Computed values

* lanthanum bismuth antimonide (LaBiSb) (Cmce, no. 64): r2SCAN+rVV10, for the best-conducting or the mean polarisation (remark: above a zero of ε1 at 1.98 eV that is too damped to count) lowest plasmon energy ħω_p (highest-conductivity or averaged polarization) 13.93 eV
* beryllium zinc tin arsenide (BeZnSn₂As₄) (I4̄2m, no. 121), (102) surface plane: r2SCAN+rVV10 ionisation energy 5.27 eV
* Tb3ThN4 (Cmmm), (201) surface: r2SCAN workfunction 1.59 eV
* ordered Hg₀.₂₅Zn₀.₇₅S (Pmn2₁, no. 31): r2SCANh net spin moment 0.00 μB/atom
* InGeBi (Pnma, no. 62): r2SCAN+rVV10 cell volume per atom 26.4 A^3/atom
* intermetallic Li₂Pd (P6/mmm, no. 191): r2SCAN+rVV10 cell volume per atom 13.7 A^3/atom; vs measured: volume 14.02 Å³/atom (diffraction)
* indium titanium oxide (In₂Ti₂O₇) (C2/m, no. 12), gap: HSE06, wavelength: 589, thickness: 500: r2SCAN with independent particles and HSE06's gap, at 589 nm index of refraction at λ = 589 nm (if hν is below the direct bandgap) 2.021, double refraction at 589 nm (if that is longer than the direct-gap wavelength) 0.066
* Bi6IrO12 (R-3), (11-20) surface: r2SCAN ionisation energy 4.60 eV
* magnesium beryllium phosphide (MgBe₂P₂) (P3̄m1, no. 164): r2SCAN E_form -0.58 eV/atom
* gadolinium telluride (Gd₅Te₇) (C2/m, no. 12): Boltzmann equation in r2SCAN (remark: without scattering by electrons or spins; metallic, and in good metals electrons carry most of the heat; the lattice part leaves out scattering by electrons, so may be too high) ratio of the largest to the smallest principal lattice thermal conductivity at 300 K calculated with r2SCAN 1.76, lowest directional κL at 300 K (r2SCAN) 0.99 W m-1 K-1, Tr(κL)/3 at 300 K from DFT (r2SCAN) and the Boltzmann transport equation 1.35 W m-1 K-1
* intermetallic HfOs (Pm3̄m, no. 221), (210) surface plane: r2SCAN workfunction 3.99 eV
* barium gold sulfide (BaAu₂S₂) (I4₁/amd, no. 141): AMSET without the carriers' screening of phonons (r2SCAN's bands fitted to HSE06's, with spin-orbit coupling) relative contribution of polar optical phonons to electron scattering in the pure crystal at 600 K 99 %, n-type power factor anisotropy at 600 K (AMSET, best-axis peak over worst-axis value at the same doping) 1.5, n-type PF_max at 600 K (AMSET, best axis) 8.9 μW/(cm K²), electrical conductivity at an electron concentration of 10¹⁹ cm⁻³ and 600 K (AMSET) 17 S/cm, electron mobility at n = 10¹⁹ cm⁻³ and 600 K (AMSET) 11 cm²/(V s)
* AlAgSiTe₄ (I4̄, no. 82): r2SCAN+rVV10 mass density 5.26 g cm⁻³, decomposition energy (negative if stable) -7 meV atom⁻¹, cohesive energy per atom 3.38 eV/atom
* titanium tin hydride (Ti₇Sn₃H₂) (Cmmm, no. 65): Meep, on r2SCAN wire-grid polarizer extinction ratio at 193 nm 22.6 dB, transmittance of the wire-grid polariser at a wavelength of 193 nm 30 %
* intermetallic Sc₁₁Os₄ (Fm3̄m, no. 225), (311) surface plane: r2SCAN γ_surf 1.62 J m⁻²
* CsCl-type MgLu: r2SCAN E_form -0.04 eV/atom
* InPF6 (R-3): r2SCAN+rVV10 max. AOFM for longitudinal acoustic waves 15.11 10⁻¹⁵ s³/kg, maximum Brillouin figure of merit n⁷p²/(ρv) 150.7 10⁻⁹ m² s/kg, dn_avg/dP 20.25 10⁻³ per GPa
* Cu₃GeS₄ (I4̄2m, no. 121): r2SCAN, with independent particles imaginary part of the film's refractive index at 365 nm 0.70, optical constant n of the film at a wavelength of 365 nm 2.73
* Ga3BN4 (Cm): HSE06 theoretical energy gap 3.67 eV
* intermetallic GdTl₃ (Pm3̄m, no. 221): PBEsol highest spin polarisation of the phonon-limited conductivity along any direction 0.00 %, magnitude of the mean phonon-limited current spin polarization 0.00 %, phonon-limited resistivity along the most conductive direction at 300 K 18.89 μΩ cm
* intermetallic Na₂Ba₃ (I4/mmm, no. 139): r2SCAN+rVV10 ħω_p (largest principal component) 2.31 eV
* aluminum tin telluride (Al₂SnTe) (I4̄2d, no. 122): HSE06 theoretical smallest direct gap 1.71 eV
* ZnTe₆O₁₃ (R3̄, no. 148): r2SCAN electronic contribution to the dielectric constant from r2SCAN 4.91
* Na6CdCl8 (Fm-3m): r2SCAN mass density 2.51 g cm⁻³, decomposition energy (negative if stable) -6 meV atom⁻¹, cohesive energy per atom 3.15 eV/atom